Computed values

Q: What does r2SCAN give for Ti5GaSb3(11-20) surface in P63/mcm, #193?
A: The surface energy is 1.4 J/m².

Q: What does r²SCAN+U give for Sr16V8O31 in P1, #1?
A: The density is 5.12 g/cm³.

Q: What does r2SCAN give for MoMn2B4 in Immm, #71?
A: The largest atomic moment is 2.22 μB, the magnetisation is 0.83 T, the size of the spin polarisation at Fermi level is 23 % and the lead of parallel spins over the best other order is 13 meV per magnetic atom.

Task: estimate the r2SCAN result for Ba2PtAl in R3m, #160.
Answer: shear modulus 3 GPa and Young's modulus 8 GPa

Q: What does HSEsol give for spinel ZnSc2Se4?
A: The volume is 23 Å³ per atom.

Task: estimate the r2SCAN result for half-Heusler ThNiSn.
Answer: volume 24 Å³ per atom
Experimentally, it has a volume of 23.35 Å³/atom (diffraction).

Q: What does r2SCAN give for Ba3SrMg2Si4O14 in Cm?
A: The lattice thermal conductivity in its best direction at 300 K by the Boltzmann equation in r2SCAN is 3.07 W/(m K).

Q: What does r²SCANh give for GdScO3 (gadolinium scandate) in P63cm, #185?
A: The volume is 14 Å³ per atom.
In the lab, GdScO3 (Pnma) shows a volume of 12.47 Å³/atom (diffraction).

Q: What does r²SCAN, with independent particles give for Ni3InH in Pm-3m, #221 (gap: HSE06)?
A: The thickness for an optical density of 3 at 193 nm is 62 nm, the film's refractive index n at 193 nm is 1.95 and the film's extinction coefficient k at 193 nm is 1.72.

Task: estimate the r2SCAN result for SrAgP in P63/mmc.
Answer: electronic permittivity by r2SCAN 11.04

Task: estimate the rev-vdW-DF2 result for Ba4HgO in Cmcm, #63.
Answer: density 4.85 g/cm³, energy above competing phases 49 meV/atom and states at Fermi level 0.78 per eV per atom

Task: estimate the r²SCAN with independent particles and r²SCANh's gap result for InGaSe3 in P61, #169 (gap: own, wavelength: 589, thickness: 500).
Answer: spread of the onset of absorption between polarisations 0.10 eV, absorption coefficient at 589 nm 0.00 per μm, limiting solar efficiency of a film 500 nm thick 11.4 % and electronic permittivity by independent particles 6.57